DFT results

r2SCAN predicts that the (010) surface of monoclinic Ag3O4 (space group P21/c, monoclinic) (9.2 Å slab) has a mean nearest-neighbour distance of 2.012 angstrom, a film thickness (nucleus to nucleus) of 7.868 angstrom and a closest atom–atom distance of 1.984 angstrom.
r2SCAN predicts that the (100) surface of Ni7As2Te (space group I4/mmm) (7.6 Å film) has a mean nearest-neighbour distance of 2.339 angstrom, a film thickness (nucleus to nucleus) of 8.188 angstrom and a closest atom–atom distance of 2.263 angstrom.
LDA predicts that the (100) surface of tetragonal Tl2PtCl5Br (space group I4mm, tetragonal) (6.9 Å slab) (remark: doubtful: it includes the strain energy of another functional's geometry) has a specific surface energy of 0.15 J/m^2.
r2SCAN predicts that a neutral aluminum-on-copper antisite defect (site 2 of 3) in orthorhombic ordered Ta0.5Nb0.5CuAl (space group Amm2, orthorhombic) (periodic cell with 36 atoms) has a mean radial displacement of the defect's first coordination shell (positive outward) of 0.076 angstrom and a largest host-atom relaxation distance of 0.121 angstrom.
MS-B86bl gives a carbon-for-oxygen substitution (5-fold site) in YAlO3 perovskite (1 out of 24) (remark: doubtful: it includes the strain energy of another functional's geometry) a ΔE_sub of 8.73 eV.
DSH predicts that monoclinic K2TeBr6 (space group P21/c, monoclinic) has a calculated width of the largest electronic gap close to E_F of 4.236 eV and a calculated highest occupied to lowest unoccupied eigenvalue gap of 4.236 eV. As measured, it has an optical gap of 2.17 eV (optical).
PBEsol+SOC predicts that a lutetium-for-uranium substitution in cubic UV2 (space group Fd-3m, cubic) (1 out of 8) has a density of states within about 0.4 eV of the Fermi energy of 1.806 states/eV per atom.
N12 gives an antimony-for-bismuth substitution in hexagonal Ti6ZnBi (space group P-6m2, hexagonal) (1 out of 6) (remark: doubtful: the average over energy may be far from the value at the Fermi level itself, and can even change the other way) a density of states within about 0.4 eV of the Fermi energy of 1.301 states/eV per atom.
r²SCAN+SOC predicts that the (100) surface of orthorhombic Nb2CuSi2 (space group Immm, orthorhombic) (12.8 Å slab) has a density of states within about 0.2 eV of the Fermi energy of 0.434 states/eV per atom.
LAK gives an isolated sheet of rhombohedral CdAt2 (space group R-3m, rhombohedral) (thickness of 3 layers) an electron affinity χ of 3.96 eV.
PBEsol+D3(BJ) predicts that the (10-10) surface of Cd6S2Se3Te (space group P31m) (19.3 Å film) has an E_vac − E_VBM of 5.66 eV.
PET-MAD-S 1.6 (machine-learned potential) gives triclinic Mg6S4TeSe (space group P1, triclinic) a volume of 24.9 Å3/atom.
HSE06 gives tetragonal ordered Ge0.75Si0.25 (space group I-42d, tetragonal) a lattice parameter a of 5.617 angstrom, a unit-cell edge length c of 11.23 angstrom, a ρ of 4.611 g/cm^3, a mean nearest-neighbour distance of 2.419 angstrom and a minimum pair distance r_min (H atoms omitted) of 2.406 angstrom.
LDA predicts that a nitrogen-for-sulfur substitution (site 2 of 4) in triclinic MnSb2S4 (space group P-1, triclinic) (1 out of 16) (remark: not the ground state) has a total spin magnetic moment of the cell of 19 Bohr magnetons and a max. atomic spin moment m_s of 4.586 Bohr magnetons.
HSE12 predicts that the (100) surface of tetragonal Cs2IrCl4Br2 (space group I4/mmm, tetragonal) (11.1 Å slab) has a max. atomic spin moment m_s of 0.702 Bohr magnetons.
LDA gives a neutral Mo-on-W antisite (next to 6 Se) in W3MoSe6Te2 (space group Imm2) (24-atom cell, from the pure elements) (remark: doubtful: it includes the strain energy of another functional's geometry) a ΔE_f of -0.36 eV.
PBEsol gives the (010) surface of orthorhombic KTlCu2Cl4 (space group I222, orthorhombic) (11.0 Å slab) a calculated band gap of 2.68 eV.
HSE06 predicts that orthorhombic GdF3 (space group Pnma, orthorhombic) has a max. atomic spin moment m_s of 6.845 Bohr magnetons.
r2SCAN predicts that a gold-for-cadmium substitution in orthorhombic CdP2 (space group Pna21, orthorhombic) (25% Au-doped) has a lattice parameter a of 9.871 angstrom, a lattice parameter b of 5.435 angstrom, a unit-cell edge length c of 5.042 angstrom, a doped-site bond distance d_avg, averaged over the 4 nearest neighbours of 2.454 angstrom and a lattice volume change on a per-atom basis of -3.707 %.
rMS-RPBEl predicts that the (11-20) surface of trigonal MgCd2Se2Te (space group P3m1, trigonal) (4.4 Å slab) (remark: doubtful: it includes the strain energy of another functional's geometry) has a specific surface energy of 0.17 J/m^2.
PBEsol predicts that FeCoNi4 (space group Pmm2) (remark: without LO-TO splitting) has a top zone-centre optical mode of 285 1/cm.
PBEsol predicts that a neutral aluminum vacancy defect (site 2 of 4) in rhombohedral AgAl7 (space group R-3m, rhombohedral) (periodic cell with 32 atoms) has a density of states within about 0.4 eV of the Fermi energy of 0.385 states/eV per atom.
r2SCAN predicts that the (11-20) surface of trigonal RhCo (space group P-3m1, trigonal) (7.8 Å slab) has a density of states within about 0.2 eV of the Fermi energy of 1.166 states/eV per atom, a spin polarization near the Fermi level of -18.44 % and a max. atomic spin moment m_s of 2.154 Bohr magnetons.
r2SCAN predicts that a neutral H interstitial in MnPd14Ga (space group P4/mmm) (32-atom cell) has a density of states within about 0.4 eV of the Fermi energy of 0.989 states/eV per atom, a spin polarization near the Fermi level of -10.87 %, a total spin magnetic moment of the cell of 13.33 Bohr magnetons and a max. atomic spin moment m_s of 4.263 Bohr magnetons.
PBEsol+SOC gives rhombohedral LiMgH3 (space group R-3, rhombohedral) a calculated width of the largest electronic gap close to E_F of 3.679 eV and a calculated highest occupied to lowest unoccupied eigenvalue gap of 3.679 eV.
r2SCAN gives tetragonal Pt12InSn3 (space group P4/mmm, tetragonal) a lattice parameter a of 4.023 angstrom and a unit-cell edge length c of 16.07 angstrom.
HSE06 gives the (110) surface of MgSO4 (space group I41/amd) (7.0 Å film) an E_vac − E_VBM of 9.18 eV.
PBEsol gives a slab model of the (010) surface of AgIn5 (ca. 13 Å thick, outermost indium exchanged for lead) a mean nearest-neighbour distance of 3.161 angstrom, a vertical distance between the top and bottom atoms of 11.42 angstrom and a nearest-neighbour distance from a substitution site to the rest of the slab of 3.200 angstrom.
PBEsol predicts that a bismuth-for-sulfur substitution in a sheet of Hf2TiS2Se4 (1 out of 6) (remark: doubtful) has an E_vac − E_F of 5.26 eV.
r2SCAN gives the (110) surface of cubic ScHfIrPd (space group F-43m, cubic) (6.9 Å slab) a density of states within about 0.2 eV of the Fermi energy of 0.680 states/eV per atom.
RS-DDH predicts that a palladium-for-copper substitution in chalcopyrite CuAlSe2 (1 out of 16) (remark: doubtful) has a calculated width of the largest electronic gap close to E_F of 1.294 eV and a calculated highest occupied to lowest unoccupied eigenvalue gap of 1.294 eV. As measured, undoped CuAlSe2 (I-42d) has a band gap of 2.67 eV (direct).
r2SCAN gives Bi substituting for Cd (site 1 of 2) in CdZnS2 (space group Cm) (1 in 8) a total spin magnetic moment of the cell of 1 Bohr magnetons and a max. atomic spin moment m_s of 0.283 Bohr magnetons.